When ordered Mg₀.₅Cd₀.₅S (space group P3m1, trigonal) is calculated with r2SCAN, the volume is 24 Å³/atom.
We ran r2SCAN on V₂ReTc (space group Fm3̄m, cubic) and found that its volume is 14 Å³/atom.
When Bi₄Po₃ (space group R3̄m, rhombohedral) is calculated with vdW-DF-cx, the volume is 35 Å³/atom.
When NaLi₃TiSe₄ (space group P4̄3m, cubic) is calculated with r²SCAN+rVV10, the volume is 25 Å³/atom.
We ran r²SCAN+rVV10 on Ba₃N₄ (space group Immm, orthorhombic) and found that its volume is 23 Å³/atom.
We ran r2SCAN on ScCuAsCl (space group P-3m1) and found that its volume is 20 Å³/atom.
We ran r2SCAN on SrLuTcH₆ (space group F4̄3m, cubic) and found that its volume is 11 Å³/atom.
We ran r2SCAN on TlAg₄Te₃ (space group P4/mmm, tetragonal) and found that its volume is 27 Å³/atom.
We ran r2SCAN on Ca₃Sc(BO₃)₃ (space group Ama2, orthorhombic) and found that its volume is 12 Å³/atom.
We ran r2SCAN on Mg₅Ga₃ (space group Pnma, orthorhombic) and found that its volume is 19 Å³/atom.
When Na₅VS₄Cl₂ (space group Amm2, orthorhombic) is calculated with r²SCAN+rVV10, the volume is 24 Å³/atom.
We ran r2SCAN on Li3Ca4IrN4 (space group Pmmm) and found that its volume is 16 Å³/atom.
When NaYSe₂ (space group R3̄m, rhombohedral) is calculated with r²SCAN+rVV10, the volume is 25 Å³/atom.
When TiIn₁₂N₂ (space group P3̄m1, trigonal) is calculated with r²SCAN+rVV10, the volume is 22 Å³/atom.
We ran r2SCAN on Sc₂N (space group R3̄m, rhombohedral) and found that its volume is 16 Å³/atom.
When Ca₃SnS₄ (space group Pmmm, orthorhombic) is calculated with HSE06, the volume is 24 Å³/atom.
We ran r2SCAN on dititanium nitride (space group P3̄m1, trigonal) and found that its volume is 12 Å³/atom. In experiments on Ti2N (I41/amd), the volume is 12.58 Å³/atom (diffraction).
When BaBi4Te4 (space group P-3m1) is calculated with r²SCAN+rVV10, the volume is 37 Å³/atom.
We ran r2SCAN on potassium lutetium sulfide (space group R3̄m, rhombohedral) and found that its volume is 25 Å³/atom. When it is measured, the volume is 24.61 Å³/atom (301 K, diffraction).
When SnICl (space group Pnma, orthorhombic) is calculated with r²SCAN+rVV10, the volume is 32 Å³/atom.
We ran r²SCAN+rVV10 on In₂HfBr₆ (space group P3̄, trigonal) and found that its volume is 32 Å³/atom.
We ran HSE06 on InTiTaO6 (space group P21/c) and found that its volume is 11 Å³/atom.
When Ag2Te3 (space group P21212) is calculated with r²SCAN+rVV10, the volume is 28 Å³/atom.
When RbBaLaTi₃O₉ (space group Cm, monoclinic) is calculated with r2SCAN, the volume is 13 Å³/atom.